Calculated properties

Formula	Symmetry	System	Method	Remark	Result	observed
tetragonal CuGaCl4	I-4, No. 82	-	HSE	-	volume 28.3 A^3/atom	CuGaCl4 (P-42c): volume = 24.90 Å³/atom (288 K, diffraction)
cubic InSnSb	F-43m, No. 216	-	PBEsol+D3	-	electronic density of states near the Fermi level (within about 0.2 eV) 0.649 states/eV per atom; avg. Fermi velocity vF 9.549 10⁵ m/s	-
monoclinic Cs4H2ClBr	P2/m, No. 10	at 6 GPa	r²SCAN	without LO-TO splitting	ω_max(Γ) 852 cm⁻¹	-
rhombohedral P4Se3 (tetraphosphorus triselenide)	R-3m, No. 166	-	r²SCAN	-	electronic density of states near the Fermi level (within about 0.2 eV) 0.090 states/eV per atom	-
monoclinic ordered HgSe0.5S0.25Te0.25	Pm, No. 6	on the lattice of Cd4Se2STe	mBEEF	-	calculated E_gap 0.00 eV	-
Pd3PtAg4	C222	-	HISS	-	electronic density of states near the Fermi level (within about 0.4 eV) 0.232 states/eV per atom; ΔH_mix relative to PdAg (I41/amd) and PtAg (I41/amd) -0.415 meV per atom	-
anatase hafnium oxide	-	-	r2SCAN0	-	volume 13.6 A^3/atom	HfO2 (P21/c): volume = 11.53 Å³/atom (diffraction)
tetragonal ordered HfRhAs0.5P0.5	P-4m2, No. 115	-	r²SCAN	doubtful	mean high-frequency relative permittivity 15.18; orientationally averaged refractive index in the long-wavelength limit 3.896	-